First-principles data

According to HISS, the (0001) surface of Ba4Zn2In (R-3m) (9.3 Å film) has a vacuum work function of 2.24 eV.
According to HSE06, the (110) surface of MnFe2Ni (P4mm) (3.4 Å film) (remark: doubtful: it includes the strain energy of another functional's geometry) has a surface formation energy of 0.92 J/m^2.
At the HSE06 level, N substituting for O (3-fold site) in ScIn2AlO6 (C2/m) (1 in 24) shows a computed largest spacing between adjacent energy levels near the Fermi level of 3.200 eV, a computed energy gap between occupied and unoccupied states of 3.200 eV, a total spin moment per cell of 1 Bohr magnetons and a maximum atom-resolved spin moment of 0.730 Bohr magnetons.
According to r²SCAN, RbCdBiBrCl5 (P1) has a computed band gap of 4.34 eV.
According to TM, hexagonal BaSrAu<sub>6</sub>Ga<sub>4</sub> (P6/mmm) (remark: doubtful: it includes the strain energy of another functional's geometry) has a formation enthalpy of -0.42 eV atom⁻¹.
At the PBEsol level, Ge substituting for Si (6-fold site) in benitoite-type BaSi<sub>4</sub>O<sub>9</sub> (sublattice concentration 1/8) shows a ΔE<sub>sub</sub> of 3.16 eV.
According to LDA, an isolated sheet of monoclinic AuPS<sub>2</sub> (Pm) (2-layer-thick film) has a computed band gap of 0.41 eV.
At the LDA level, Ta2Sn3S2Se8 (P3m1) shows an average DOS within approximately ±0.4 eV of the Fermi level of 0.314 states/eV per atom.
At the HSE06 level, a neutral Cu vacancy (site 3 of 3) in Ni2Cu5Al (Pbam) (32-atom cell) shows an average DOS within approximately ±0.4 eV of the Fermi level of 0.235 states/eV per atom.
At the HSE12s level, a (100) slab of tetragonal Na<sub>2</sub>BaSiSe<sub>4</sub> (I-42m) (slab thickness = 7.4 Å) shows a computed band gap of 3.17 eV.
According to PBEsol, monoclinic Ag<sub>2</sub>Ga<sub>2</sub>SO<sub>3</sub> (C2) has a formation enthalpy of -1.03 eV atom⁻¹.
According to LDA, a neutral Bi-on-Y antisite defect in orthorhombic Y<sub>2</sub>BiSbO<sub>8</sub> (Cmmm) (relative to the pure elements, supercell of 24 atoms) has a formation enthalpy of 7.05 eV.
According to HSE06, a (11-20) slab of trigonal MgZn<sub>2</sub>SSe<sub>2</sub> (P3m1) (slab thickness = 4.0 Å) has an electron affinity (EA) of 3.01 eV.
According to HSE06, a (110) slab of orthorhombic Fe<sub>2</sub>CoPtB<sub>2</sub> (Fmm2) (slab thickness = 5.5 Å) (remark: doubtful) has a vacuum work function of 4.36 eV.
According to PBEsol, rhombohedral HoTlSe<sub>2</sub> (R-3m) has an atomic volume of 27.5 Å^3/atom.
According to HSE06, Pb substituting for Ta (3-fold site) in hexagonal perovskite Ba<sub>5</sub>Ta<sub>4</sub>O<sub>15</sub> (sublattice concentration 1/4) has a computed largest spacing between adjacent energy levels near the Fermi level of 2.301 eV, a computed energy gap between occupied and unoccupied states of 0.000 eV, a total spin moment per cell of 1 Bohr magnetons and a maximum atom-resolved spin moment of 0.321 Bohr magnetons. Experiment gives Ba5Ta4O15 (P-3m1) an optical gap of 4.06 eV (undoped).
At the PBEsol level, a (100) slab of tetragonal Pt<sub>8</sub>Ge (I4/mmm) (slab thickness = 8.3 Å) shows a surface formation energy of 1.94 J/m^2.
According to HSE06, a (10-10) slab of hexagonal Ti<sub>2</sub>Al (P-62m) (slab thickness = 8.7 Å) has a computed band gap of 0.00 eV.
At the HSE12 level, triclinic Ta<sub>2</sub>Sn<sub>3</sub>Se<sub>10</sub> (P-1) shows an average DOS within approximately ±0.4 eV of the Fermi level of 0.151 states/eV per atom.
According to LDA, an isolated sheet of monoclinic Hf<sub>4</sub>ZrSe<sub>10</sub> (C2/m) (1-layer) has an ionization potential (IP) of 5.75 eV.
According to r²SCAN, a neutral Fe monovacancy (next to 3 Fe and 9 Ni) in triclinic Fe<sub>4</sub>PdNi<sub>7</sub> (P-1) (cell size N<sub>atoms</sub> = 24) has an average DOS within approximately ±0.4 eV of the Fermi level of 0.800 states/eV per atom, a DOS spin polarization near E<sub>F</sub> of -64.04 %, a total spin moment per cell of 31.86 Bohr magnetons and a maximum atom-resolved spin moment of 3.191 Bohr magnetons.
According to HISS, the (10-10) surface of Ti5Ni7 (P-3m1) (12.4 Å film) has a vacuum work function of 3.95 eV.
At the HISS level, cubic WAl<sub>12</sub> (Im-3) (remark: doubtful) shows an average DOS within approximately ±0.4 eV of the Fermi level of 0.240 states/eV per atom.
According to HSE06, Rb substituting for Cs in monoclinic Cs<sub>2</sub>TaBr<sub>2</sub>I<sub>4</sub> (C2/m) (sublattice concentration 1/8) has an average DOS within approximately ±0.4 eV of the Fermi level of 0.340 states/eV per atom.
At the MVS level, Ga substituting for Cu in trigonal Cu<sub>2</sub>Al<sub>3</sub> (P-3m1) (sublattice concentration 1/12) shows an average DOS within approximately ±0.4 eV of the Fermi level of 0.230 states/eV per atom.
According to HSE06, a neutral O monovacancy (3-fold site) in monoclinic ZrVO<sub>4</sub> (P2/c) (relative to the pure elements, supercell of 24 atoms) (remark: doubtful: it includes the strain energy of another functional's geometry) has a formation enthalpy of 3.73 eV.
According to LDA, Pt substituting for Mg in magnesium metagermanate ilmenite (sublattice concentration 1/8) (remark: doubtful) has a computed largest spacing between adjacent energy levels near the Fermi level of 1.122 eV. Measurements on undoped MgGeO3 (Pbca) find an optical gap of 5.68 eV (polycrystal, 295 K, diffuse reflectance).
At the r²SCAN level, a (010) slab of orthorhombic TlHgCl<sub>3</sub> (Pnma) (slab thickness = 8.6 Å) (remark: doubtful: it includes the strain energy of another functional's geometry) shows a surface formation energy of 0.16 J/m^2.
According to r²SCAN, the (10-10) surface of MgTi2C (P63/mmc) (13.3 Å film) has a computed band gap of 0.00 eV.
According to r²SCAN, a (010) slab of orthorhombic HfZrCu<sub>3</sub> (Cmcm) (slab thickness = 12.6 Å) has a mean nearest-neighbour distance of 2.561 Å, a slab thickness between the outermost nuclei of 10.30 Å and a shortest interatomic distance d<sub>min</sub> of 2.414 Å.
At the PET-OMat-S (machine-learned potential) level, Al substituting for Cd (site 2 of 3) in Cd3PCl3 (Pm) (1 in 12) shows a ΔE<sub>sub</sub> of -0.37 eV.
According to TM, Sn3TeSeS2 (P-1) (remark: doubtful: it includes the strain energy of another functional's geometry) has a formation enthalpy of -0.40 eV atom⁻¹.